First-principles data

| Crystal | Space group | System | Theory | Remark | Result | experiment |
|---|---|---|---|---|---|---|
| In₄Sb₃Bi | P-43m, No. 215 | biaxially strained by +4.5% in the (001) plane | DFT-PBEsol | - | calculated band-gap energy 0.00 eV | - |
| LaRhAs | I41md | -0.75% biaxial strain in the (001) plane | PET-OMat-S (machine-learned potential) | - | lowest optical phonon frequency at Γ (imaginary shown as negative) 52.52 cm^-1 | - |
| Cs₂TiBr₄Cl₂ | I4/mmm, No. 139 | - | PET-OMat-S (machine-learned potential) | without LO-TO splitting | ω_max(Γ) 324 cm^-1 | - |
| NbPO₅ (niobium oxide phosphate) | P4/nmm, No. 129 | - | r2SCAN+rVV10 | - | calculated band-gap energy 3.73 eV | - |
| Hf₂Ti₂Se₅S₃ | P1, No. 1 | - | rVV10 | - | volume 23.2 Å^3/atom | - |
| ZrTi₂Pt₃Si₃ | P3m1, No. 156 | biaxially strained by -2% in the (0001) plane | PBEsol0 | - | calculated smallest direct gap 2.907 eV | - |
| AsOF | P2₁, No. 4 | - | rVV10 | - | mass per unit volume 3.675 g/cm3; mean distance to the closest neighbouring atom 1.823 Å; unit cell dimension a 4.000 Å; lattice constant b 4.503 Å; c lattice constant 5.542 Å; lattice angle β of the conventional cell 95.64 ° | - |
| SrTiSi₂O₇ | Cmcm, No. 63 | - | DFT-PBEsol | - | lowest optical phonon frequency at Γ (imaginary shown as negative) 64.26 cm^-1; ⟨ε∞⟩ 3.307; long-wavelength refractive index n∞ averaged over polarisation directions 1.818 | - |
| Ca3AlGa2Si2NbO14 | C2 | +1% uniaxial strain along [100], other dimensions held | DFT (r2SCAN) | - | elastic strain energy 0.602 meV atom⁻¹; σ (uniaxial, tension positive) 1.569 GPa | - |
| Mn₄Rh₄Bi₃Sb | P-43m, No. 215 | - | SevenNet-l3i5 (machine-learned potential) | - | formation energy per atom -0.14 eV atom⁻¹ | - |
| TiIrRuAl₆ | P4mm, No. 99 | - | DFT (r2SCAN) | - | mass per unit volume 5.234 g/cm3; mean distance to the closest neighbouring atom 2.550 Å; unit cell dimension a 4.385 Å; c lattice constant 8.301 Å; average nearest-neighbor distance at the 10-coordinate Ru site 2.617 Å | - |
| Hf4GaSnN2 | P-6m2 | - | rev-vdW-DF2 | - | DOS near EF (about ±0.2 eV) 0.398 states/eV per atom | - |
| MgIn2S4 | P-42m | - | PBEsol+D3(BJ) | - | volume 23.7 Å^3/atom | MgIn2S4 (Fd-3m): volume 21.80 Å³/atom (diffraction) |
| RbPtO6Cl | P312 | - | TASK | - | CBM effective mass 2.68 mₑ | - |
| Ag2HgGeSe3Te | Cm | - | hybrid DFT (HSE06) | - | calculated band-gap energy 0.46 eV | - |
| SrGe₄Se₂S₃ | Immm, No. 71 | - | DFT (r2SCAN) | - | lowest optical phonon frequency at Γ (imaginary shown as negative) -149.2 cm^-1 | - |
| In₅N₃As₂ | R3m, No. 160 | - | PET-OMat-S (machine-learned potential) | - | formation energy per atom 0.13 eV atom⁻¹ | - |
| AgGa₃As₂Se₂ | P-4m2, No. 115 | - | DFT (LDA) | - | formation energy per atom -0.34 eV atom⁻¹ | - |
| ScAuAg2 | P4mm | - | TM | - | formation energy per atom -0.32 eV atom⁻¹ | - |
| ZrTiW₄Mo₆ | C2/m, No. 12 | at the lattice parameters of ZrTiV₄Mo₆ | DFT (r2SCAN) | without LO-TO splitting | ω_max(Γ) 318 cm^-1 | - |
| Ba₄H₄At₃Cl | I4mm, No. 107 | - | DFT-PBEsol | - | compression modulus 24 GPa | - |
| InAl₄P₃As₂ | Imm2, No. 44 | biaxially strained by -2.4% in the (001) plane | DFT (r2SCAN) | - | volume 21.8 Å^3/atom | - |
| GaPOSe₂S | P1, No. 1 | - | DFT-PBEsol | - | compression modulus 24 GPa | - |
| beta-NiMn | - | under uniaxial strain of +4.5% in the [001] direction | BLYP | - | calculated band-gap energy 0.00 eV | unstrained NiMn (L1_0, P4/mmm): band gap 0 eV (a metal, no gap) |
| Sr₂Rh | Fm-3m, No. 225 | - | hybrid DFT (HSE06) | - | lowest optical phonon frequency at Γ (imaginary shown as negative) 91.66 cm^-1 | - |
| NbRuSi | P-6m2 | - | PET-OMAD-S (machine-learned potential) | - | Hill shear modulus 83.50 GPa; VRH-averaged elastic modulus E 223.3 GPa; C11 389.2 GPa; C12 229.4 GPa; C13 114.9 GPa; C33 375.3 GPa | - |
| Ba₂Au₂Ag₂SnGe₃ | C2, No. 5 | - | DFT-PBEsol | doubtful: the cell and its end members may not have kept one structure | energy of mixing ΔE_mix (reference states: BaAuAgGe₂ and BaAuAgSn₂, both in space group I-4m2) -4.969 meV atom⁻¹ | - |
| Mg2YSnN | P4/mmm | - | PET-OMat-S (machine-learned potential) | without LO-TO splitting | ω_max(Γ) 384 cm^-1 | - |
| TiRuNiAl | F-43m | - | DFT (LDA) | - | lowest optical phonon frequency at Γ (imaginary shown as negative) 199.1 cm^-1 | - |
| SrRuZnH₆ | R3m, No. 160 | at the lattice parameters of SrRuCdH₆ | DFT (r2SCAN) | without LO-TO splitting | ω_max(Γ) 1904 cm^-1 | - |
| InGaAl₂O₆ | R-3, No. 148 | - | r2SCAN+D3(BJ) | - | formation energy per atom -2.53 eV atom⁻¹ | - |
| Zr₃SSe₅ | P3m1, No. 156 | pressure: 2 GPa | r2SCAN+D3(BJ) | - | lowest optical phonon frequency at Γ (imaginary shown as negative) 28.08 cm^-1 | - |